When Cs2AgNbSe4 (Fddd) is measured, the volume is 34.89 Å³/atom (diffraction).
Q: What does r2SCAN+rVV10 give for orthorhombic Cs2AgNbSe4 in Fddd, #70?
A: The average volume per atom is 34.5 Å3/atom.

Task: estimate the r2SCAN+U result for Rb3FeO3 in C2/m.
Answer: average volume per atom 20.2 Å3/atom

Task: estimate the r2SCAN+U result for tetragonal FeSnSbO6 in P42nm, #102.
Answer: average volume per atom 11.4 Å3/atom

Task: estimate the r2SCAN result for monoclinic AgAl(SeO4)2 in C2/m, #12.
Answer: average volume per atom 13.0 Å3/atom

As measured, KScS2 (R-3m) has a volume of 22.76 Å³/atom (292 K, diffraction).
Task: estimate the r2SCAN result for rhombohedral KScS2 in R-3m, #166.
Answer: average volume per atom 23.0 Å3/atom

Q: What does r2SCAN give for tetragonal AlTa2O6 in P42/mnm, #136?
A: The average volume per atom is 10.7 Å3/atom.

Task: estimate the r2SCAN+U result for rhombohedral Ba4CaMn2MoO12 in R3m, #160.
Answer: average volume per atom 14.4 Å3/atom

Task: estimate the r2SCAN+U result for cubic Ba2CoUO6 in Fm-3m, #225.
Answer: average volume per atom 14.8 Å3/atom

When YOF (R-3m) is measured, the volume is 13.10 Å³/atom (diffraction).
Q: What does r2SCAN give for orthorhombic YOF in Fddd, #70?
A: The average volume per atom is 14.4 Å3/atom.

Task: estimate the r2SCAN result for tetragonal B2AsP in I-42d, #122.
Answer: average volume per atom 12.6 Å3/atom

Measurements on AlAs (F-43m) find a volume of 22.67 Å³/atom (diffraction).
Q: What does r2SCAN give for WZ AlAs?
A: The average volume per atom is 22.9 Å3/atom.

Task: estimate the r2SCAN+rVV10 result for monoclinic Pb6Se5 in C2/m, #12.
Answer: average volume per atom 29.9 Å3/atom

Task: estimate the r2SCAN result for tetragonal Ba2Mn2OSe2F2 in I4/mmm, #139.
Answer: average volume per atom 19.9 Å3/atom

Q: What does r2SCAN give for Al10Si2O19 in Pm?
A: The average volume per atom is 11.2 Å3/atom.

Q: What does r2SCAN+rVV10 give for tetragonal AgInGeTe4 in I-4, #82?
A: The average volume per atom is 32.1 Å3/atom.

Q: What does r2SCAN give for monoclinic Ba3SrMg2Si4O14 in Cm, #8?
A: The average volume per atom is 14.9 Å3/atom.